When Ba2MnSe3 (Pnma, no. 62) is calculated with Boltzmann equation in r2SCAN+rVV10, the coherence fraction κ_C/(κ_P + κ_C) at room temperature from r2SCAN BTE calculations is 7.36 % and the average frequency-normalised phonon linewidth at room temperature (Boltzmann transport, r2SCAN) is 1.26 %.
When AlGeAs (R3m, no. 160) is calculated with Boltzmann equation in r2SCAN, the coherence fraction κ_C/(κ_P + κ_C) at room temperature from r2SCAN BTE calculations is 0.11 %, the r2SCAN Boltzmann-transport lattice thermal conductivity anisotropy (highest/lowest direction) at room temperature is 1.65, the lattice thermal conductivity along the least conductive direction at room temperature (BTE, r2SCAN) is 32.42 W m⁻¹ K⁻¹, the average frequency-normalised phonon linewidth at room temperature (Boltzmann transport, r2SCAN) is 0.32 % and the average κ_L (r2SCAN, 300 K) is 46.4 W m⁻¹ K⁻¹.
We ran Boltzmann equation in r2SCAN+rVV10 on AlAsO3 (R-3, no. 148) and found that its coherence fraction κ_C/(κ_P + κ_C) at room temperature from r2SCAN BTE calculations is 0.94 %, its mean relative phonon linewidth at room temperature (dispersion-corrected r2SCAN) is 0.9 % and its orientation-averaged phonon thermal conductivity at room temperature from r²SCAN Boltzmann transport calculations is 38.30 W m⁻¹ K⁻¹.
We ran Boltzmann equation in r2SCAN on YFeSbO6 (C2, no. 5) and found that its coherence fraction κ_C/(κ_P + κ_C) at room temperature from r2SCAN BTE calculations is 3.04 % and its average frequency-normalised phonon linewidth at room temperature (Boltzmann transport, r2SCAN) is 1.58 %.
When Lu2TeO6 (P42/mnm, no. 136) is calculated with Boltzmann equation in r2SCAN, the coherence fraction κ_C/(κ_P + κ_C) at room temperature from r2SCAN BTE calculations is 2.23 %, the average frequency-normalised phonon linewidth at room temperature (Boltzmann transport, r2SCAN) is 1.31 % and the orientation-averaged phonon thermal conductivity at room temperature from r²SCAN Boltzmann transport calculations is 14.07 W m⁻¹ K⁻¹.
We ran Boltzmann equation in r2SCAN+rVV10 on HfS3 (P21/m, no. 11) and found that its coherence fraction κ_C/(κ_P + κ_C) at room temperature from r2SCAN BTE calculations is 1.00 %, its r2SCAN Boltzmann-transport lattice thermal conductivity anisotropy (highest/lowest direction) at room temperature is 15.05, its lattice thermal conductivity along the least conductive direction at room temperature (dispersion-corrected r2SCAN) is 1.62 W m⁻¹ K⁻¹, its mean relative phonon linewidth at room temperature (dispersion-corrected r2SCAN) is 1.3 % and its orientation-averaged phonon thermal conductivity at room temperature from r²SCAN Boltzmann transport calculations is 12.42 W m⁻¹ K⁻¹.
When La3YS6 (R-3, no. 148) is calculated with Boltzmann equation in r2SCAN+rVV10, the coherence fraction κ_C/(κ_P + κ_C) at room temperature from r2SCAN BTE calculations is 6.16 %, the r2SCAN Boltzmann-transport lattice thermal conductivity anisotropy (highest/lowest direction) at room temperature is 1.27, the lattice thermal conductivity along the least conductive direction at room temperature (BTE, r2SCAN) is 3.11 W m⁻¹ K⁻¹, the average frequency-normalised phonon linewidth at room temperature (Boltzmann transport, r2SCAN) is 1.42 % and the direction-averaged lattice thermal conductivity κ_L at room temperature from dispersion-corrected r2SCAN is 3.66 W m⁻¹ K⁻¹.
We ran Boltzmann equation in r2SCAN on CuAlTe2 (I-42d, no. 122) and found that its coherence fraction κ_C/(κ_P + κ_C) at room temperature from r2SCAN BTE calculations is 1.13 %, its r2SCAN Boltzmann-transport lattice thermal conductivity anisotropy (highest/lowest direction) at room temperature is 1.01, its lattice thermal conductivity along the least conductive direction at room temperature (BTE, r2SCAN) is 9.70 W m⁻¹ K⁻¹, its average frequency-normalised phonon linewidth at room temperature (Boltzmann transport, r2SCAN) is 1.03 % and its orientation-averaged phonon thermal conductivity at room temperature from r²SCAN Boltzmann transport calculations is 9.77 W m⁻¹ K⁻¹. Experiment gives CuAlTe2 (I-42d) a thermal conductivity of 0.0325 W/(cm K) (chalcopyrite).
When Y2MnFeO6 (P21/c, no. 14) is calculated with Boltzmann equation in r2SCAN, the coherence fraction κ_C/(κ_P + κ_C) at room temperature from r2SCAN BTE calculations is 16.38 % and the average frequency-normalised phonon linewidth at room temperature (Boltzmann transport, r2SCAN) is 3.11 %.
When Zn2AsI (I-42d, no. 122) is calculated with Boltzmann equation in r2SCAN, the coherence fraction κ_C/(κ_P + κ_C) at room temperature from r2SCAN BTE calculations is 20.36 %, the r2SCAN Boltzmann-transport lattice thermal conductivity anisotropy (highest/lowest direction) at room temperature is 1.18, the lattice thermal conductivity along the least conductive direction at room temperature (BTE, r2SCAN) is 0.83 W m⁻¹ K⁻¹, the average frequency-normalised phonon linewidth at room temperature (Boltzmann transport, r2SCAN) is 5.78 % and the orientation-averaged phonon thermal conductivity at room temperature from r²SCAN Boltzmann transport calculations is 0.88 W m⁻¹ K⁻¹.
We ran Boltzmann equation in r2SCAN on NaPO3 (P21/c, no. 14) and found that its coherence fraction κ_C/(κ_P + κ_C) at room temperature from r2SCAN BTE calculations is 35.17 %, its lattice thermal conductivity anisotropy κ_max/κ_min at room temperature (r2SCAN) is 1.53, its lattice thermal conductivity along the least conductive direction at room temperature (r2SCAN) is 0.90 W m⁻¹ K⁻¹, its mean relative phonon linewidth at room temperature (r2SCAN) is 4.4 % and its orientation-averaged phonon thermal conductivity at room temperature from r²SCAN Boltzmann transport calculations is 1.11 W m⁻¹ K⁻¹.
When tetragonal TlSe (I4/mcm, no. 140) is calculated with Boltzmann equation in r2SCAN+rVV10, the coherence fraction κ_C/(κ_P + κ_C) at room temperature from r2SCAN BTE calculations is 13.80 %, the r2SCAN Boltzmann-transport lattice thermal conductivity anisotropy (highest/lowest direction) at room temperature is 2.52, the lattice thermal conductivity along the least conductive direction at room temperature (BTE, r2SCAN) is 0.37 W m⁻¹ K⁻¹, the average frequency-normalised phonon linewidth at room temperature (Boltzmann transport, r2SCAN) is 7.07 %, the orientation-averaged phonon thermal conductivity at room temperature from r²SCAN Boltzmann transport calculations is 0.56 W m⁻¹ K⁻¹ and the mean phonon thermal conductivity κ_ph at room temperature and 20 nm grain size calculated using r2SCAN with van der Waals corrections is 0.432 W m⁻¹ K⁻¹. Experiment gives it a thermal conductivity of 0.5 W/(m K) (300 K).
When BaSnSi3O9 (P-6c2) is calculated with Boltzmann equation in r2SCAN, the coherence fraction κ_C/(κ_P + κ_C) at room temperature from r2SCAN BTE calculations is 10.00 %, the r2SCAN Boltzmann-transport lattice thermal conductivity anisotropy (highest/lowest direction) at room temperature is 1.56, the lattice thermal conductivity along the least conductive direction at room temperature (BTE, r2SCAN) is 2.87 W m⁻¹ K⁻¹, the mean relative phonon linewidth at room temperature (r2SCAN) is 1.7 % and the orientation-averaged phonon thermal conductivity at room temperature from r²SCAN Boltzmann transport calculations is 3.41 W m⁻¹ K⁻¹.
When LiNbO3-type MgTiO3 (R3c, no. 161) is calculated with Boltzmann equation in r2SCAN, the coherence fraction κ_C/(κ_P + κ_C) at room temperature from r2SCAN BTE calculations is 4.13 %, the r2SCAN Boltzmann-transport lattice thermal conductivity anisotropy (highest/lowest direction) at room temperature is 1.04, the lattice thermal conductivity along the least conductive direction at room temperature (BTE, r2SCAN) is 12.19 W m⁻¹ K⁻¹, the average frequency-normalised phonon linewidth at room temperature (Boltzmann transport, r2SCAN) is 1.30 % and the average κ_L (r2SCAN, 300 K) is 12.56 W m⁻¹ K⁻¹. As measured, MgTiO3 (R-3) has a thermal conductivity of 6.7 W/(m K) (ceramic, 298 K, 1.7% porosity).
When PrCrB4 (Pbam, no. 55) is calculated with Boltzmann equation in r2SCAN, the coherence fraction κ_C/(κ_P + κ_C) at room temperature from r2SCAN BTE calculations is 0.63 % and the average frequency-normalised phonon linewidth at room temperature (Boltzmann transport, r2SCAN) is 0.42 %.
We ran Boltzmann equation in r2SCAN on foordite SnNb2O6 and found that its coherence fraction κ_C/(κ_P + κ_C) at room temperature from r2SCAN BTE calculations is 24.00 %, its r2SCAN Boltzmann-transport lattice thermal conductivity anisotropy (highest/lowest direction) at room temperature is 1.71, its lattice thermal conductivity along the least conductive direction at room temperature (BTE, r2SCAN) is 1.86 W m⁻¹ K⁻¹, its average frequency-normalised phonon linewidth at room temperature (Boltzmann transport, r2SCAN) is 4.00 % and its average κ_L (r2SCAN, 300 K) is 2.46 W m⁻¹ K⁻¹.
When 2H-WSe2 is calculated with Boltzmann equation in r2SCAN+rVV10, the coherence fraction κ_C/(κ_P + κ_C) at room temperature from r2SCAN BTE calculations is 0.08 %, the r2SCAN Boltzmann-transport lattice thermal conductivity anisotropy (highest/lowest direction) at room temperature is 21.05, the lattice thermal conductivity along the least conductive direction at room temperature (BTE, r2SCAN) is 2.74 W m⁻¹ K⁻¹, the average frequency-normalised phonon linewidth at room temperature (Boltzmann transport, r2SCAN) is 0.21 %, the orientation-averaged phonon thermal conductivity at room temperature from r²SCAN Boltzmann transport calculations is 39.35 W m⁻¹ K⁻¹ and the mean phonon thermal conductivity κ_ph at room temperature and 20 nm grain size calculated using r2SCAN with van der Waals corrections is 5.81 W m⁻¹ K⁻¹. Experimentally, it has a thermal conductivity of 2.2 W/(m K) (along c, 295 K, time-domain thermoreflectance).
When Ag2InGaO4 (P-3m1, no. 164) is calculated with Boltzmann equation in r2SCAN, the coherence fraction κ_C/(κ_P + κ_C) at room temperature from r2SCAN BTE calculations is 2.24 %, the r2SCAN Boltzmann-transport lattice thermal conductivity anisotropy (highest/lowest direction) at room temperature is 1.58, the lattice thermal conductivity along the least conductive direction at room temperature (BTE, r2SCAN) is 11.18 W m⁻¹ K⁻¹, the average frequency-normalised phonon linewidth at room temperature (Boltzmann transport, r2SCAN) is 2.36 % and the orientation-averaged phonon thermal conductivity at room temperature from r²SCAN Boltzmann transport calculations is 13.34 W m⁻¹ K⁻¹.
We ran Boltzmann equation in r2SCAN on Cd3ZnS4 (P-43m, no. 215) and found that its coherence fraction κ_C/(κ_P + κ_C) at room temperature from r2SCAN BTE calculations is 1.36 %, its r2SCAN Boltzmann-transport lattice thermal conductivity anisotropy (highest/lowest direction) at room temperature is 1.00, its lattice thermal conductivity along the least conductive direction at room temperature (r2SCAN) is 10.6 W m⁻¹ K⁻¹, its average frequency-normalised phonon linewidth at room temperature (Boltzmann transport, r2SCAN) is 0.80 % and its orientation-averaged phonon thermal conductivity at room temperature from r²SCAN Boltzmann transport calculations is 10.59 W m⁻¹ K⁻¹.
When Li2BeI4 (I-42m) is calculated with Boltzmann equation in r2SCAN+rVV10, the coherence fraction κ_C/(κ_P + κ_C) at room temperature from r2SCAN BTE calculations is 7.62 %, the r2SCAN Boltzmann-transport lattice thermal conductivity anisotropy (highest/lowest direction) at room temperature is 1.54, the lattice thermal conductivity along the least conductive direction at room temperature (BTE, r2SCAN) is 0.86 W m⁻¹ K⁻¹, the average frequency-normalised phonon linewidth at room temperature (Boltzmann transport, r2SCAN) is 3.31 % and the direction-averaged lattice thermal conductivity κ_L at room temperature from dispersion-corrected r2SCAN is 1.02 W m⁻¹ K⁻¹.
We ran Boltzmann equation in r2SCAN+rVV10 on chalcopyrite CuGaTe2 (I-42d) and found that its coherence fraction κ_C/(κ_P + κ_C) at room temperature from r2SCAN BTE calculations is 1.21 %, its r2SCAN Boltzmann-transport lattice thermal conductivity anisotropy (highest/lowest direction) at room temperature is 1.00, its lattice thermal conductivity along the least conductive direction at room temperature (BTE, r2SCAN) is 13.14 W m⁻¹ K⁻¹, its average frequency-normalised phonon linewidth at room temperature (Boltzmann transport, r2SCAN) is 1.00 % and its direction-averaged lattice thermal conductivity κ_L at room temperature from dispersion-corrected r2SCAN is 13.1 W m⁻¹ K⁻¹. When it is measured, the thermal conductivity is 0.064 W/(cm K) (chalcopyrite).
When LiTaO2 (P63/mmc) is calculated with Boltzmann equation in r2SCAN, the coherence fraction κ_C/(κ_P + κ_C) at room temperature from r2SCAN BTE calculations is 0.38 %, the r2SCAN Boltzmann-transport lattice thermal conductivity anisotropy (highest/lowest direction) at room temperature is 4.50, the lattice thermal conductivity along the least conductive direction at room temperature (BTE, r2SCAN) is 8.01 W m⁻¹ K⁻¹, the average frequency-normalised phonon linewidth at room temperature (Boltzmann transport, r2SCAN) is 1.58 % and the average κ_L (r2SCAN, 300 K) is 26.68 W m⁻¹ K⁻¹.
When hafnon (HfSiO4) is calculated with Boltzmann equation in r2SCAN, the coherence fraction κ_C/(κ_P + κ_C) at room temperature from r2SCAN BTE calculations is 1.60 %, the r2SCAN Boltzmann-transport lattice thermal conductivity anisotropy (highest/lowest direction) at room temperature is 1.15, the lattice thermal conductivity along the least conductive direction at room temperature (BTE, r2SCAN) is 19.37 W m⁻¹ K⁻¹, the average frequency-normalised phonon linewidth at room temperature (Boltzmann transport, r2SCAN) is 1.00 %, the orientation-averaged phonon thermal conductivity at room temperature from r²SCAN Boltzmann transport calculations is 20.32 W m⁻¹ K⁻¹ and the average lattice thermal conductivity at room temperature for a grain size of 20 nm (r2SCAN) is 5.98 W m⁻¹ K⁻¹. When it is measured, the thermal conductivity is 11 W/(m K) (polycrystal, 295 K).
We ran Boltzmann equation in r2SCAN+rVV10 on Ba5In2Sb6 (Pbam, no. 55) and found that its coherence fraction κ_C/(κ_P + κ_C) at room temperature from r2SCAN BTE calculations is 11.90 %, its r2SCAN Boltzmann-transport lattice thermal conductivity anisotropy (highest/lowest direction) at room temperature is 1.83, its lattice thermal conductivity along the least conductive direction at room temperature (BTE, r2SCAN) is 0.88 W m⁻¹ K⁻¹, its average frequency-normalised phonon linewidth at room temperature (Boltzmann transport, r2SCAN) is 1.91 % and its direction-averaged lattice thermal conductivity κ_L at room temperature from dispersion-corrected r2SCAN is 1.22 W m⁻¹ K⁻¹.